FrScSe2(11-20) surface (P6_3/mmc, hexagonal), 6.0-Å-thick slab by vdW-DF2 (remark: doubtful: it includes the strain energy of another functional's geometry) → surface energy γ 0.37 J/m²
Ir2ZnAl, (110) slab, thickness ~13 Å, Co replacing the outermost Ir atoms by r2SCAN meta-GGA → net spin moment 0.21 μB per atom
La2CoNiO6 (R-3), (11-20) surface, 10.9 Å film by MACE-MPA-0 (machine-learned potential) → surface energy γ 0.84 J/m²
Mn4Si3Ge (R3) by r2SCAN meta-GGA (remark: doubtful) → atomic volume 12.2 Å³/atom
Au2Ga2Sn (P6_3/mmc, hexagonal), Al substituting for Ga, 1 in every 12 substituted by TM → density of states N(E) averaged over approximately E_F ± 0.4 eV 0.313 states/eV per atom
Rh3Se8 (R-3, rhombohedral) by r2SCAN meta-GGA → a 8.566 Å, c-axis length 10.30 Å [observed: a = 8.544, c = 10.197 Å (diffraction)]
GdNiBi (F-43m, cubic), neutral O in an interstitial position, 24-atom supercell by DFT (PBEsol) → maximum change in position of a host atom 0.481 Å
Y3SeS2 (P-3m1, trigonal), La substituting for Y (next to 6 S), 1 in every 12 substituted by OFR2 → density of states N(E) averaged over approximately E_F ± 0.4 eV 0.498 states/eV per atom
Zn4Ga6Al5In (C2/m, monoclinic) by DFT (PBEsol) → atomic volume 16.8 Å³/atom
Ti4Au4AlTl3 (P-43m, cubic) by PET-OMat-S+D3(BJ) (machine-learned potential) → modulus of rigidity (Hill average) 41.93 GPa, Young's modulus E in the Hill approximation 111.6 GPa, maximum zone-centre phonon frequency ω_max of the modelled cell 306.1 cm^-1, mixing enthalpy with respect to F-43m TiAuAl and F-43m TiAuTl -7.555 meV per atom, Poisson's ratio (Hill) 0.331, longitudinal sound velocity v_l (polycrystalline) 3.881 km/s
Hf2TaGe6 (C222), (001) surface, 13.8 Å film by r2SCAN meta-GGA → work function φ 3.84 eV
Ta5Cr(100) surface (Cmmm, orthorhombic), 9.2-Å-thick slab by DFT (PBEsol) → work function φ 4.79 eV